Computed values

DFT-LDA gives ordered TiS0.5Se1.5 in #6 (uniaxial strain ε = +3% along [100]) a density of states within about 0.2 eV of the Fermi energy of 0.267 states/eV per atom.
DFT (r2SCAN) predicts that Ba (barium) in #63 has a density of states within about 0.2 eV of the Fermi energy of 1.200 states/eV per atom and a mean Fermi speed of 3.008 10⁵ m/s.
HSEsol gives Heusler TiNi2Ga in #225 a density of states within about 0.2 eV of the Fermi energy of 0.591 states/eV per atom and a mean Fermi speed of 3.658 10⁵ m/s.
r²SCAN+SOC gives calcium palladium germanide (CaPd2Ge2) in #139 a density of states within about 0.2 eV of the Fermi energy of 0.499 states/eV per atom.
DFT (r2SCAN) predicts that S2 Sc3 Se2 in #12 (biaxially strained by +3% in the (001) plane) has a density of states within about 0.2 eV of the Fermi energy of 0.322 states/eV per atom, an energy relative to the unstrained structure of 17.39 meV per atom and a mean in-plane stress σ∥ (positive = tensile) of 4.110 GPa.
DFT-LDA gives the Sr-Zn-Al compound SrZn2Al2 in #123 a density of states within about 0.2 eV of the Fermi energy of 0.310 states/eV per atom.
DFT (r2SCAN) gives HfZrMoTe6 in P3m1 a density of states within about 0.2 eV of the Fermi energy of 0.376 states/eV per atom.
DFT (PBEsol) gives the Ti-Ru-Rh-Al compound TiRu2RhAl2 in #65 a density of states within about 0.2 eV of the Fermi energy of 0.404 states/eV per atom, a G_VRH of 113.9 GPa, a polycrystalline Young's modulus (Hill) of 291.8 GPa, a Drude plasma energy ħω_p averaged over directions of 4.660 eV, a directionally averaged resistivity–mean free path product of 13.77 10⁻¹⁶ Ω m² and a Hill-averaged Poisson ratio of 0.281.
HISS predicts that the Ti-Pt compound Ti3Pt4 in #139 has a density of states within about 0.2 eV of the Fermi energy of 0.400 states/eV per atom.
DFT (r2SCAN) predicts that the Ag-Cu-Zn compound AgCuZn2 in #25 has a density of states within about 0.2 eV of the Fermi energy of 0.246 states/eV per atom, a mean Fermi speed of 12.37 10⁵ m/s, a Drude plasma energy ħω_p averaged over directions of 9.157 eV and a directionally averaged resistivity–mean free path product of 8.030 10⁻¹⁶ Ω m².
r²SCAN+SOC predicts that Ta3Ru4Cu in Pmmm (+4.5% uniaxial strain along [001], other dimensions held) has a density of states within about 0.2 eV of the Fermi energy of 0.292 states/eV per atom, an energy relative to the unstrained structure of 33.18 meV per atom and a uniaxial normal stress (compression negative) of 14.99 GPa.
r²SCAN+rVV10 predicts that the Ti-V compound Ti5V in #189 has a density of states within about 0.2 eV of the Fermi energy of 1.361 states/eV per atom.
PBEsol+SOC gives the Ti-Au-In compound TiAu3In2 in #123 a density of states within about 0.2 eV of the Fermi energy of 0.486 states/eV per atom, a highest spin magnetic moment among all atomic sites of 0.614 μB and a max. abs. orbital moment on a single atom of 0.047 μB.
DFT (PBEsol) predicts that Ge1 Si3 Ti1 W1 in #99 has a density of states within about 0.2 eV of the Fermi energy of 0.334 states/eV per atom, a G_VRH of 135.9 GPa, a polycrystalline Young's modulus (Hill) of 325.1 GPa, a single-crystal elastic constant C11 of 273.7 GPa, a single-crystal elastic constant C12 of 155.8 GPa and a single-crystal elastic constant C13 of 93.24 GPa.
r²SCAN+rVV10 predicts that strontium magnesium cobalt silicide (SrMgCo2Si2) in #164 has a density of states within about 0.2 eV of the Fermi energy of 0.376 states/eV per atom, a near-EF spin polarization of 16.38 % and a highest spin magnetic moment among all atomic sites of 0.645 μB.
DFT (r2SCAN) predicts that Zr2InN in P63/mmc (+1.5% uniaxial strain along [0001], other dimensions held) has a density of states within about 0.2 eV of the Fermi energy of 0.404 states/eV per atom, an energy relative to the unstrained structure of 2.846 meV per atom and a uniaxial normal stress (compression negative) of 3.345 GPa.
r²SCAN-L predicts that Cu2Sb-type manganese aluminum germanide (uniaxial strain ε = +2% along [001]) has a density of states within about 0.2 eV of the Fermi energy of 0.337 states/eV per atom, a near-EF spin polarization of 32.18 % and a highest spin magnetic moment among all atomic sites of 2.327 μB. Experiment gives unstrained MnAlGe (P4/nmm) an ordered moment of 1.4 μB (powder, for Mn, neutron diffraction).
r²SCAN+rVV10 predicts that strontium lithium aluminum silicide (Sr2Li3Al4Si) in #115 has a density of states within about 0.2 eV of the Fermi energy of 0.386 states/eV per atom.
hybrid DFT (HSE06) gives zirconium indium aluminum carbide (Zr2InAlC) in #123 a density of states within about 0.2 eV of the Fermi energy of 0.536 states/eV per atom.
DFT (r2SCAN) predicts that magnesium platinum silicide (MgPtSi) in #129 has a density of states within about 0.2 eV of the Fermi energy of 0.509 states/eV per atom.
WC gives the Mg-Zn-Cu compound Mg3Zn2Cu in #65 (lattice parameters set to Mg3Au2Cu values) a density of states within about 0.2 eV of the Fermi energy of 0.297 states/eV per atom.
DFT (PBEsol) gives the La-Y-Cu-Zn compound LaYCuZn in #216 a density of states within about 0.2 eV of the Fermi energy of 0.997 states/eV per atom and a mean Fermi speed of 3.177 10⁵ m/s.
hybrid DFT (HSE06) gives the La-Pd-Cu-Al compound La2PdCuAl4 in #38 a density of states within about 0.2 eV of the Fermi energy of 0.311 states/eV per atom.
rVV10 gives TiVSeTe3 in P3m1 a density of states within about 0.2 eV of the Fermi energy of 0.488 states/eV per atom, a near-EF spin polarization of 4.25 % and a highest spin magnetic moment among all atomic sites of 1.046 μB.
DFT-LDA predicts that TaNi6Sn in P4/mmm (-2% biaxial strain in the (110) plane) has a density of states within about 0.2 eV of the Fermi energy of 0.550 states/eV per atom.
rSCAN gives yttrium vanadium germanide (YV2Ge2) in #139 a density of states within about 0.2 eV of the Fermi energy of 0.358 states/eV per atom.
M11-L predicts that the Ta-Mo compound TaMo8 in #139 has a density of states within about 0.2 eV of the Fermi energy of 0.450 states/eV per atom.
DFT (PBEsol) gives Pt3In4 in Cmmm a density of states within about 0.2 eV of the Fermi energy of 0.257 states/eV per atom, a G_VRH of 44.10 GPa, a polycrystalline Young's modulus (Hill) of 119.3 GPa, a Hill-averaged Poisson ratio of 0.352, a longitudinal wave velocity of the polycrystalline aggregate of 3.861 km/s and an isotropic aggregate VS of 1.844 km/s.
DFT (PBEsol) predicts that TaCr2Mn in F-43m has a density of states within about 0.2 eV of the Fermi energy of 0.675 states/eV per atom and a mean Fermi speed of 2.419 10⁵ m/s.
LDA (VWN) predicts that MoPt in Pmma (+3.6% shear strain between [010] and [001]) has a density of states within about 0.2 eV of the Fermi energy of 0.746 states/eV per atom and a mean Fermi speed of 3.685 10⁵ m/s.
DFT (r2SCAN) predicts that barium lanthanum copper antimonide (BaLaCu2Sb2) in #164 has a density of states within about 0.2 eV of the Fermi energy of 0.495 states/eV per atom, a Drude plasma energy ħω_p averaged over directions of 2.140 eV, an ωp (basal plane) of 2.617 eV, a directionally averaged resistivity–mean free path product of 34.33 10⁻¹⁶ Ω m² and a ρλ figure of merit for basal-plane transport of 23.00 10⁻¹⁶ Ω m².
hybrid DFT (HSE06) gives rhodium zinc antimonide (Rh3Zn2Sb) in #164 (uniaxial strain ∥ [11-20]: +3%, transverse dimensions constant) a density of states within about 0.2 eV of the Fermi energy of 0.347 states/eV per atom, an energy relative to the unstrained structure of 11.34 meV per atom and a uniaxial normal stress (compression negative) of 8.052 GPa.